Simulation summary

[mTASK] ZrSe (space group I41md) (remark: doubtful): Im(ñ) at 589 nm = 2.402
[PBEsol] MgHfAgZn (space group F-43m): average volume per atom = 17.5 Å3/atom
[HSE06] CrRh2Ni5 (space group Pbam), neutral Va_Ni (site 1 of 3), 32-atom supercell (remark: doubtful: the cells may be in different spin or electronic states, so their differences needn't come from the stated change): M_tot per cell = 34.26 μ_B
[r2SCAN] ZrPd14Bi (space group P4/mmm), neutral N_i, 32-atom supercell: density of states N(E) averaged over approximately E_F ± 0.4 eV = 0.825 states/eV per atom
[PBEsol] WMnNi2 (space group I4/mmm), (100) surface, 3.5 Å film: E_vac − E_F = 4.63 eV
[rev-vdW-DF2] Zr3Ta2AlC2 (space group P3m1), neutral Va_Zr (site 2 of 3), 32-atom cell, chemical potentials of the pure elements (remark: doubtful: it includes the strain energy of another functional's geometry): defect formation enthalpy ΔH_f = 5.38 eV
[r2SCAN] Ga2Se2Te (space group I41md), As substituting for Te, 1 in 6: ΔE_sub = 1.30 eV
[rVV10] WMo2ReSe8 (space group Pm): density of states N(E) averaged over approximately E_F ± 0.4 eV = 0.517 states/eV per atom, G_H = 25.74 GPa, E_VRH = 63.88 GPa, polycrystalline Poisson's ratio ν (Hill average) = 0.241
[PBEsol] Mg14NiSn (space group P-6m2), neutral Va_Mg (next to 10 Mg and 2 Ni), 32-atom cell, chemical potentials of the pure elements: defect formation enthalpy ΔH_f = 0.49 eV
[HSE06] Cs2PuO2Cl4(001) (space group C2/m), thickness t = 11.8 Å: IP = 7.62 eV
[r2SCAN+SOC] Nb8Al (space group Fmmm), neutral Nb_Al, 36-atom simulation cell, Al-rich chemical potentials (remark: doubtful: it includes the strain energy of another functional's geometry): defect formation enthalpy ΔH_f = 0.53 eV
[r2SCAN] CoPTe (space group Pca21), (100) surface, 8.7 Å film: IP = 4.71 eV
[r2SCAN] Zr2Fe3Si(10-10) (space group P6_3/mmc), thickness t = 12.8 Å: net spin moment = 0.89 μB per atom
[PBEsol] Mo2BC (space group Cmcm), (001) surface, 9.1 Å film: surface formation energy = 3.34 J m-2
[vdW-DF3-opt2] Cd6ZnS4Se3 (space group R3m): computed widest gap in the density of states around E_F = 0.469 eV, computed electronic gap between occupied and empty levels = 0.469 eV
[PBEsol] Co2Fe (space group I4/mcm): length of lattice vector a = 5.484 Å, c-axis lattice parameter = 4.381 Å, density ρ = 8.756 g/cc, mean nearest-neighbour distance = 2.250 Å, separation of the closest pair of atoms = 2.191 Å
[WC] Al3B2N5 (space group R3m): computed widest gap in the density of states around E_F = 2.997 eV, computed electronic gap between occupied and empty levels = 2.997 eV
[r2SCAN] Fe5Pt4Pd(110) (space group P4/mmm), thickness t = 3.8 Å: net spin moment = 1.89 μB per atom
[optPBE-vdW] Ca4Ag2Ga(0001) (space group R-3m), thickness t = 8.3 Å: density of states N(E) averaged over approximately E_F ± 0.2 eV = 0.711 states/eV per atom
[r2SCAN] Mn4ZnGaC2 (space group P-6m2): density of states N(E) averaged over approximately E_F ± 0.4 eV = 0.372 states/eV per atom, spin polarisation near the Fermi level = -28.34 %, maximum spin magnetic moment on a single atom = 2.554 μ_B
[rVV10] ZnTe (space group P-3m1), neutral Te-on-Zn antisite, 36-atom cell, Zn-rich: defect formation enthalpy ΔH_f = 2.84 eV
[HSE06] HfMn2Ga5 (space group C2/m), Ta_Hf, on 1 of 4 sublattice sites: density of states N(E) averaged over approximately E_F ± 0.4 eV = 0.272 states/eV per atom, spin polarisation near the Fermi level = -8.42 %, M_tot per cell = 26.75 μ_B, maximum spin magnetic moment on a single atom = 3.687 μ_B
[HISS] Sc2Ag3Ga2(100) (space group Cmmm), thickness t = 10.3 Å: computed bandgap = 0.00 eV
[r2SCAN] Sc2PdAg (space group Fm-3m), neutral Sc_Pd, 32-atom supercell: density of states N(E) averaged over approximately E_F ± 0.4 eV = 0.802 states/eV per atom
[HSE06] AgSe3I (space group Pmna): length of lattice vector a = 14.97 Å, b = 5.104 Å, c-axis lattice parameter = 8.238 Å; vs experimental value: a = 14.935, b = 4.589, c = 8.254 Å (diffraction, on the paper's own axes)
[r2SCAN] In2B5N7 (space group Cm), Cd_In (site 2 of 2), 25% Cd doping (remark: doubtful: the cells may differ in a second way, such as a distortion that only some of them made, so their differences needn't come from the stated change): computed widest gap in the density of states around E_F = 1.087 eV
[r2SCAN+D3(BJ)] YLu2AlLa12O4 (space group Pmm2): average volume per atom = 26.7 Å3/atom
[PET-OMat-S (machine-learned potential)] TiTa8 (space group I4/mmm): E_f = 0.02 eV per atom
[PET-OMat-S (machine-learned potential)] Mn2CoNi (space group I-4m2): G_H = 97.45 GPa, E_VRH = 236.0 GPa, stiffness matrix element C11 = 242.4 GPa, stiffness matrix element C12 = 131.9 GPa, stiffness matrix element C13 = 88.86 GPa, stiffness matrix element C33 = 162.8 GPa
[PBEsol+DMFT] NiAs-type AlP, Ti_Al, on 1 of 18 sublattice sites: maximum long-time d-shell magnetic moment in the paramagnetic phase = 0.136 μ_B, largest instantaneous d-electron local moment = 1.512 μ_B
[HSE06+D3] ZrS2 (space group R-3m): computed min. direct gap = 2.571 eV, directionally averaged hole effective mass (harmonic mean) = 0.800 m_e
[PBEsol] Cu2HgSnS4 (space group I-42m), Se_Sn, on 1 of 5 sublattice sites: ΔE_sub = 2.30 eV